Simulation summary

AgInAt4 in I-4 was studied in DFT-r2SCAN (remark: without LO-TO splitting), where its highest zone-center phonon frequency equals 152 cm⁻¹.

NaLiZrSe3 in C2/m (+1.6% biaxial strain parallel to (001), zero out-of-plane strain) was studied in mBJ, where its calculated band gap equals 1.79 eV.

loellingite FeAs2 was studied in DFT-PBEsol, where its density equals 7.764 g/cm³, its mean distance to the nearest neighbour equals 2.327 Å, its lattice constant a equals 5.244 Å, its lattice constant b equals 5.907 Å, its lattice constant c equals 2.841 Å and its mean distance from the Fe site to its 6 nearest neighbours equals 2.343 Å. In experiments on it, the density is 7.4 g/cm³ (loellingite) and a = 5.301, b = 5.986, c = 2.882 Å (diffraction, on the paper's own axes).

Within PET-OMat-S (machine-learned potential), Zn2Ni3Si in R-3m is found to have a formation energy of -0.30 eV per atom.

Y2HfN3 in P-3m1 was studied in DFT-HSE06, where its formation energy equals -1.85 eV per atom.

La4Sc in R-3m was studied in PET-MAD-S 1.6 (machine-learned potential) (remark: without LO-TO splitting), where its highest zone-center phonon frequency equals 122 cm⁻¹.

NaAgGa2S4 in I-4 was studied in DFT-PBEsol, where its formation energy equals -0.74 eV per atom.

PdCu4Sn in F-43m was studied in SCAN, where its formation energy equals -0.05 eV per atom.

RhSn2 in I4/mcm (-1% biaxial strain in the (001) plane) was studied in DFT-r2SCAN, where its volume equals 19.5 Å³ per atom. Experimentally, unstrained RhSn2 (I4/mcm) has a volume of 19.25 Å³/atom (diffraction).

ZnPtAs in F-43m (on the lattice of MgPtAs) was studied in DFT-r2SCAN (remark: without LO-TO splitting), where its highest zone-center phonon frequency equals 137 cm⁻¹.

Al2BP3 in P3m1 was studied in DFT-r2SCAN, where its volume equals 17.6 Å³ per atom.

Within DFT-PBEsol, Hg3ZnTe4 in Pm (-2.4% uniaxial strain parallel to [100]) is found to have an energy relative to the unstrained cell of 3.751 meV/atom and a uniaxial stress, positive in tension of -1.527 GPa.

Fe4Ir in I4/m (+1% uniaxial strain parallel to [110]) was studied in DFT-PBEsol (remark: without LO-TO splitting), where its highest zone-center phonon frequency equals 298 cm⁻¹.

Ti3Mg2 in R-3m (-0.8% biaxial strain in the (0001) plane) was studied in DFT-r2SCAN, where its calculated band gap equals 0.00 eV.

Within DFT-r2SCAN, Zr4Ta4SiGe3 in Amm2 is found to have a calculated band gap of 0.00 eV.

Within PET-OMAD-S (machine-learned potential), ZrRuC in P-62m is found to have a volume of 12.4 Å³ per atom.